When Fe<sub>3</sub>Co<sub>2</sub>Pd [Cmmm] (cell parameters taken from Fe<sub>3</sub>Co<sub>2</sub>Ni) is calculated with GGA-PBE, the mean distance to the nearest neighbour is 2.419 Å and the mean distance from the Pd site to its 14 nearest neighbours is 2.649 Å.
We ran PET-MAD-S 1.6 (machine-learned potential) on CaY [Pm-3m] (-3% [110] uniaxial strain, lateral dimensions fixed) and found that its lowest optical phonon at the zone centre (negative if imaginary) is 172.0 cm⁻¹.
When RuNi<sub>2</sub>Si<sub>6</sub> [P-3m1] ((0001) biaxial strain, ε = +1.6%) is calculated with GGA-PBEsol, the strain normal to the (0001) plane is -1.082 %.
We ran GGA-PBE on Nb<sub>5</sub>Ga<sub>13</sub> [Cmmm] (-2% [001] uniaxial strain) and found that its lattice constant a is 3.834 Å, its lattice constant b is 40.83 Å, its lattice constant c is 3.722 Å, its density is 7.815 g/cm³, its mean distance to the nearest neighbour is 2.672 Å and its shortest distance from Ga to its first shell of neighbours is 2.623 Å. Measurements on Nb5Ga13 (Cmmm) find a = 3.778, b = 40.335, c = 3.778 Å (diffraction, on the paper's own axes).